Computed values

At the EAM (force field) level, TiCoAgAl (space group P4mm) (remark: doubtful: it relaxed to a cell whose proportions differ from the given one's by over 8%) shows a wavenumber of the lowest-lying optical phonon at the Brillouin zone centre (negative if imaginary) of 90.00 cm-1.
According to PET-MAD-S 1.6+D3(BJ) (machine-learned potential), ZnSiO<sub>3</sub> (space group C2/m) (+3% [010] uniaxial strain, lateral dimensions fixed) (remark: without LO-TO splitting) has a highest phonon wavenumber at q = 0 (without LO–TO splitting) of 915 cm-1.
At the PBE level, GeTaCSn (space group Pmm2) (P = 10 GPa) shows a theoretical bandgap of 0.00 eV.
At the GFN1-xTB (tight binding) level, Ni<sub>2</sub>Co<sub>2</sub>GeSi<sub>3</sub> (space group Pm) ((001) in-plane biaxial strain of +3%) shows a strain energy of 13.42 meV atom⁻¹ and a ⟨σ<sub>∥</sub>⟩ (tension positive) of 4.667 GPa.
According to rigid-ion Morse (force field), Zr<sub>3</sub>SrBa<sub>2</sub>O<sub>9</sub> (space group Amm2) (remark: doubtful) has a compression modulus of 181 GPa.
At the PET-OMat-S (machine-learned potential) level, TiMoN2 (space group P-6) shows a compression modulus of 284 GPa.
At the PBE level, CoAgO<sub>2</sub> (space group P4/mmm) (P = 8 GPa) (remark: not the ground state) shows a relative volume variation of -5.934 %.
According to LDA, L12 Ir<sub>3</sub>Ta (space group Pm-3m) ((001) in-plane biaxial strain of +0.75%) has a mean density of states in a window of roughly ±0.2 eV centred on E<sub>F</sub> of 0.383 states/eV per atom and a Fermi velocity averaged over the Fermi surface of 5.949 10⁵ m/s.
According to PBEsol, AlB2-type TaB<sub>2</sub> (space group P6/mmm) ((0001) in-plane biaxial strain of +0.75%) has a mean atomic volume of 9.1 Å³ per atom. As measured, unstrained TaB2 (P6/mmm) has a volume of 8.90 Å³/atom (diffraction).
At the SCAN level, cubic ZrSrO<sub>3</sub> shows a mean atomic volume of 14.1 Å³ per atom. Experiment gives ZrSrO3 (Pnma) a volume of 13.79 Å³/atom (diffraction).
At the PBE level, ZrS2 (space group Fm-3m) shows a mean atomic volume of 20.5 Å³ per atom.
According to SCAN, antiperovskite Co<sub>3</sub>MgC (remark: doubtful) has a mean density of states in a window of roughly ±0.2 eV centred on E<sub>F</sub> of 1.172 states/eV per atom and a spin polarisation in the vicinity of the Fermi level of -73.23 %.